* Zr4Si5Ge3 (Cm, monoclinic): PW91 N(E) within ~0.4 eV of EF 0.268 states/eV per atom, energy of mixing ΔE_mix (reference states: ZrGe2 and ZrSi2, both in space group Cmcm) 15.76 meV/atom
* coloradoite (mercury(II) telluride), (1 1 0) facet, 9.2 Å thin film: DFT-PBE electron affinity χ 4.10 eV; vs experimental value: HgTe (F-43m): electron affinity = 5.5 eV
* β-Y2Si2O7 (C2/m): DFT-r2SCAN calculated largest energy gap near the Fermi level 5.505 eV, calculated occupied-unoccupied gap 5.505 eV
* WAlBi (I4mm): DFT-PBE lattice constant a 3.523 Å, c-axis lattice parameter 9.154 Å, density 12.27 g/cm^3, mean nearest-neighbor separation 2.804 Å, mean nearest-neighbour (NN) distance of bismuth for a coordination number of 10 2.981 Å
* MoW2Te4Se2, 2D sheet: WC orientationally averaged effective hole mass (harmonic average) 0.489 m_e
* D022 Ni3V, (1 0 0) facet, 7.1 Å thin film: WC (remark: doubtful: it includes the strain energy of another functional's geometry) surface formation energy 3.30 J/m2
* intermetallic SrAg2Au3 (Cmmm, orthorhombic): DFT-PBE atomic volume 22.0 Å3/atom
* Ge4Si3C (P3m1, trigonal): DFT-PBEsol lattice constant a 3.744 Å, c-axis lattice parameter 12.47 Å
* CoNiIn2 (P4/mmm), (110) surface, 4.3 Å film: DFT (LDA) calculated electronic band gap 0.00 eV
* gallium scandium aluminum oxide GaSc2AlO6 (R3, rhombohedral): SCAN (remark: doubtful: it includes the strain energy of another functional's geometry) energy of mixing ΔE_mix (reference states: GaAl3O6 and GaSc3O6, both in space group R3) 18.30 meV/atom
* CdCl2-type CdBr2 (R-3m), sheet, 2 layers: HSEsol calculated electronic band gap 4.21 eV; vs experimental value: bulk CdBr2 (R-3m): band gap = 4.5 eV
* tungsten sulfide selenide (WSeS) (C2/m, monoclinic), Te(Se) (site 1 of 2), 1 of 8 replaced: PBE+D3(BJ) calculated largest energy gap near the Fermi level 0.850 eV, calculated occupied-unoccupied gap 0.850 eV; vs experimental value: WSeS (P3m1): optical gap = 1.89 eV (film, 1 layer, 4 K, reflectance contrast and photoluminescence)
* intermetallic CoPt (P2/m, monoclinic): MEAM (force field) atomic volume 13.5 Å3/atom; vs experimental value: CoPt (P4/mmm): volume = 13.34 Å³/atom (diffraction)
* hafnium zirconate (HfZrO4) (P2_1/m, monoclinic), (0 1 0) facet, 5.4 Å thin film: DFT-PBE surface formation energy 1.58 J/m2
* CrSiTe3, Ag substituting for Cr in a sheet, 1 in 6: HSEsol electron affinity χ 5.02 eV
* ScGa2 (Fd-3m): DFT-r2SCAN N(E) within ~0.4 eV of EF 0.416 states/eV per atom